Q: What does r²SCAN with independent particles and HSE06's gap, at long wavelengths give for ReNbO6 (I4mm, tetragonal) (gap: HSE06, wavelength: 589, thickness: 500)?
A: The index of refraction n(λ → ∞) at the independent-particle level is 2.49 and the static birefringence Δn (IPA) is 0.307.

Q: What does GW (G0W0@r²SCAN) give for ice XI (water)?
A: The computed electronic band gap is 9.95 eV.
As measured, H2O (ice, P63/mmc) has an optical gap of 7.4 eV (ultraviolet absorption edge).

Task: estimate the G0W0@r²SCAN (with r²SCAN's spin-orbit coupling added) result for anti-Ruddlesden-Popper Ba4Sb2O (I4/mmm, tetragonal).
Answer: computed lowest direct G₀W₀ quasiparticle gap including SOC 1.37 eV and computed Eg,dir − Eg (G0W0+SOC) 0.00 eV

Q: What does HSE06 hybrid DFT give for Hg4SiSe6 (Cc, monoclinic)?
A: The computed electronic band gap is 0.74 eV.

Q: What does DFT (PBEsol) give for TiMgNaKO4 (I-4, tetragonal)?
A: The magnetic moment per atom is 0.00 μB/atom.

Task: estimate the HSE06 hybrid DFT result for RbNaI2O6 (P2_1/c, monoclinic).
Answer: computed direct gap Eg^dir 5.42 eV

Task: estimate the HSE06+D3 result for potassium dicyanamide (KC2N3) (C2/c, monoclinic).
Answer: cell volume per atom 14.2 A^3/atom
Measurements on KC2N3 (P21/c) find a volume of 17.37 Å³/atom (diffraction).

Task: estimate the a learned potential, Reuss's bound at 300 K, on a structure that the potential relaxed and DFT didn't result for CrNi2LiO4 (I4/mmm, tetragonal).
Answer: Reuss-averaged bulk modulus BR at 300 K (ML potential) 181.8 GPa